{"compound": "FeAsSe", "space_group": "P2₁3", "method": "r2SCAN meta-GGA", "net spin moment [μB per atom]": 0.0}
{"compound": "tin monosulfide", "space_group": "P2₁3", "method": "DFT (PBE)", "crystallographic density D_x [g/cm^3]": 4.51, "E_compound − E_competing phases [meV atom⁻¹]": 34, "cohesive energy [eV/atom]": 3.54, "measured": "SnS (Pnma): cohesive energy = 682 kJ/mol (heats of formation); SnS (herzenbergite, GeS type, Pnma): density = 5.197 g/cm³ (298 K, X-ray diffraction)"}
{"compound": "FeMnF₅", "space_group": "Ima2", "method": "r2SCAN+U", "maximum local moment m_max [μ_B]": 4.11, "magnetization [T]": 0.00, "energy gain of the FM state over the most stable alternative spin configuration [meV per magnetic atom]": -72}
{"compound": "TbPtZn", "space_group": "Pnma", "method": "DFT (PBE)", "bulk modulus B_0 [GPa]": 103}
{"compound": "strontium iodate", "space_group": "P2₁", "method": "DFT (PBE)", "calculated smallest direct gap [eV]": 3.86}
{"compound": "zinc tetrafluoroberyllate", "space_group": "I4̄", "method": "r2SCAN+rVV10", "calculated band gap [eV]": 6.3}
{"compound": "Sr2CoInO5", "space_group": "Ima2", "method": "a test of r2SCAN's magnetic order (no splitting calculated)", "HSE06 mean altermagnetic band splitting [eV]": 0.000}
{"compound": "ordered Rb₀.₅Li₀.₅F", "space_group": "P4/nmm", "method": "r2SCAN meta-GGA", "ΔH_f [eV/atom]": -2.9}
{"compound": "Sr₂NaNI₂", "space_group": "P3̄m1", "method": "r2SCAN meta-GGA", "crystallographic density D_x [g/cm^3]": 4.52, "cohesive energy [eV/atom]": 3.32}
{"compound": "V₂NbO₆", "space_group": "Pmn2₁", "method": "PBE+U", "crystallographic density D_x [g/cm^3]": 4.89, "DOS at the Fermi level [per eV per atom]": 0.10}
{"compound": "Mg₃FeO₅H", "space_group": "P3̄m1", "method": "r2SCAN+rVV10", "maximum local moment m_max [μ_B]": 3.47, "magnetization [T]": 0.00, "energy gain of the FM state over the most stable alternative spin configuration [meV per magnetic atom]": -341}
{"compound": "SnCaF₆", "space_group": "Cmcm", "method": "r2SCAN meta-GGA", "net spin moment [μB per atom]": 0.0}
{"compound": "wurtz-stannite CdAg₂GeS₄", "method": "r2SCAN meta-GGA", "ΔH_f [eV/atom]": -0.4}
{"compound": "VTiBr₂Cl₂", "space_group": "P2/c", "method": "r2SCAN+rVV10", "calculated smallest direct gap [eV]": 0.81}
{"compound": "Ni₄CuO₅", "space_group": "I4/m", "method": "r2SCAN+U", "net spin moment [μB per atom]": 0.9}
{"compound": "PBrCl₃", "space_group": "P2₁", "method": "r2SCAN+D4", "mean atomic volume [Å³ per atom]": 30}
{"compound": "rutile-type manganese(II) fluoride", "method": "r2SCAN+U+rVV10", "crystallographic density D_x [g/cm^3]": 3.94, "measured": "density = 3980 kg/m³ (tetragonal, 298 K)"}
{"compound": "γ′-trinickel aluminide", "space_group": "Pm3̄m", "method": "BEEF-vdW", "crystallographic density D_x [g/cm^3]": 7.31, "DOS at the Fermi level [per eV per atom]": 0.82, "measured": "density = 7.5 g/cm³"}
{"compound": "Th₂AcPS₄", "space_group": "Pna2₁", "method": "HSE06 hybrid DFT", "calculated smallest direct gap [eV]": 1.31, "calculated SOC-corrected band gap [eV]": 1.26}
{"compound": "PdSeS", "space_group": "Cm", "method": "HSE06 hybrid DFT", "calculated band gap [eV]": 0.0, "measured": "PdSeS (PdS2 type): band gap = 0.65 eV"}
{"compound": "lithium orthoborate", "space_group": "R3c", "method": "r2SCAN meta-GGA", "crystallographic density D_x [g/cm^3]": 2.31, "cohesive energy [eV/atom]": 5.17}
{"compound": "ZnCu₂O₄", "space_group": "Fd3̄m", "system": "double counting: following, kelvin: 600", "method": "PBEsol+DMFT at 600 K, paramagnetic", "gap in the paramagnetic DMFT spectral function [eV]": 2.3, "DMFT long-time local moment along one axis in the paramagnetic state, maximum over sites [μ_B]": 1.6, "maximum instantaneous local moment along a single axis (DMFT) [μ_B]": 1.69}
{"compound": "VAlLiO₃", "space_group": "C2/m", "method": "r2SCAN meta-GGA", "crystallographic density D_x [g/cm^3]": 4.14, "E_compound − E_competing phases [meV atom⁻¹]": 59, "cohesive energy [eV/atom]": 5.74}
{"compound": "sodium tetrafluoroborate", "space_group": "I4₁/amd", "method": "DFT (PBE)", "mean atomic volume [Å³ per atom]": 12, "measured": "NaBF4 (Cmcm): volume = 12.11 Å³/atom (diffraction)"}
{"compound": "BC₂N", "space_group": "R3m", "method": "r2SCAN meta-GGA", "ΔH_f [eV/atom]": -0.4}
{"compound": "B2 AlPd", "space_group": "Pm3̄m", "method": "DFT (PBE)", "G [GPa]": 52, "Young's modulus E [GPa]": 139}
{"compound": "BiAgTeBr₂", "space_group": "Cmcm", "method": "r2SCAN+rVV10", "net spin moment [μB per atom]": 0.0}
{"compound": "ordered K₀.₅Li₀.₅MgH₃", "space_group": "P3̄1m", "method": "HSE06 hybrid DFT", "ΔH_f [eV/atom]": -0.3}
{"compound": "Ta3VOs2Ge3", "space_group": "Amm2", "method": "r2SCAN meta-GGA", "crystallographic density D_x [g/cm^3]": 14.35, "cohesive energy [eV/atom]": 6.56, "DOS at the Fermi level [per eV per atom]": 0.539}
{"compound": "GaCu₂Ca", "space_group": "R3̄m", "method": "r2SCAN meta-GGA", "crystallographic density D_x [g/cm^3]": 5.20, "E_compound − E_competing phases [meV atom⁻¹]": 13, "cohesive energy [eV/atom]": 3.47, "DOS at the Fermi level [per eV per atom]": 0.38}
{"compound": "Ta₂Hf₂Cr₃O₁₂", "space_group": "C2/m", "method": "DFT (PBE)", "crystallographic density D_x [g/cm^3]": 7.67, "cohesive energy [eV/atom]": 6.70}
{"compound": "TlMnCl3", "space_group": "Imma", "method": "r2SCAN+U+rVV10", "maximum local moment m_max [μ_B]": 4.44, "magnetization [T]": 0.00, "energy gain of the FM state over the most stable alternative spin configuration [meV per magnetic atom]": -42, "measured": "TlMnCl3 (phase not stated): ordered moment = 4.7 μB (for Mn, 4.2 K, neutron diffraction)"}